ZnCo2S4 (Fd-3m) was studied in r2SCAN+rVV10, where its mean atomic volume equals 15.6 Å^3/atom.
Within r2SCAN+U, TlV4O8 (Cm) is found to have a total magnetic moment per atom of 0.38 μ_B/atom.
NaSCN (Pnma) was studied in HSEsol, where its calculated direct band gap equals 5.35 eV, its density equals 1.80 g/cm3 and its energy relative to the most stable decomposition products equals 115 meV per atom. In experiments on NaSCN (Pnma), the density is 1.73 g/cm³.
Within r2SCAN+rVV10, a (100) slab of calcium gallium telluride (CaGa6Te10) (C2) is found to have a surface energy of 0.69 J/m².
Within r2SCANh, K2O8W (R-3c) is found to have a mean atomic volume of 14.9 Å^3/atom. When it is measured, the volume is 14.92 Å³/atom (diffraction).
La4P3Se (Cmmm) was studied in r2SCAN meta-GGA, where its density equals 5.39 g/cm3, its energy relative to the most stable decomposition products equals 1 meV per atom, its E_coh equals 5.54 eV atom⁻¹ and its density of states at the Fermi level equals 0.25 per eV per atom.
Ni2O8Te3(001) surface (C2/c) was studied in r2SCAN+U, where its surface energy equals 0.52 J/m².
Within r2SCAN+rVV10, Li3AgS2 (Ibam) is found to have a calculated direct band gap of 2.57 eV.
ordered In0.5Al0.5Sb (P-4m2) was studied in r2SCAN meta-GGA, where its total magnetic moment per atom equals 0.00 μ_B/atom.
calcium bismuth scandium oxide (Ca2BiScO6) (P2_1/c) (temperature: 300, mass of: Ca, mass: 87.6) was studied in Boltzmann equation in r2SCAN, with Ca's mass set to 87.6, where its relative coherence contribution to the lattice thermal conductivity at room temperature (BTE, r2SCAN, one element's mass changed) equals 11.09 %, its four-phonon scattering fraction for heat-carrying modes at room temperature from the Boltzmann transport equation with r2SCAN and an altered atomic mass for one element equals 12.7 %, its mean free path Λ50 at which the normalized cumulative κ_lat reaches 0.5 (r²SCAN BTE, one element's mass modified, T = 300 K) equals 58.2 nm, its κph,a (300 K, r2SCAN BTE, modified mass for one atomic species) equals 3.44 W/(m K), its phonon thermal conductivity along the b axis at room temperature from r²SCAN Boltzmann transport calculations with the mass of one atomic species modified equals 3.60 W/(m K) and its κL along c at room temperature (r2SCAN BTE, mass of one atomic species changed) equals 3.70 W/(m K).
Within HSE06 hybrid DFT, BCLi (I4/mcm) is found to have a calculated direct band gap of 1.83 eV, a density of 1.87 g/cm3 and an energy relative to the most stable decomposition products of 329 meV per atom.
iron cobalt germanide (Fe3Co4Ge2) (P-3m1) was studied in r2SCAN meta-GGA, where its shear modulus μ equals 93 GPa and its Young's modulus E equals 239 GPa.
Zn(SCN)2 (C2/m) was studied in r2SCAN meta-GGA, where its mean atomic volume equals 17.7 Å^3/atom.
MgCoZn intermetallic (Imma) was studied in r2SCAN meta-GGA, where its density equals 5.75 g/cm3, its energy relative to the most stable decomposition products equals -3 meV per atom, its E_coh equals 2.71 eV atom⁻¹ and its density of states at the Fermi level equals 0.34 per eV per atom.
Within r2SCAN meta-GGA, a (110) slab of Ta4FeGa intermetallic (P4/mcc) is found to have a surface energy of 2.83 J/m².
platinum telluride (Pt2Te3) (R-3m) was studied in r2SCAN meta-GGA, where its rms Fermi velocity equals 6.91 10⁵ m/s, its plasma frequency for light polarized along a equals 4.15 eV, its b-axis plasma frequency equals 4.15 eV, its Drude plasma frequency for E ∥ c equals 2.44 eV and its r2SCAN mean in-plane plasma frequency ωp,∥ equals 4.15 eV.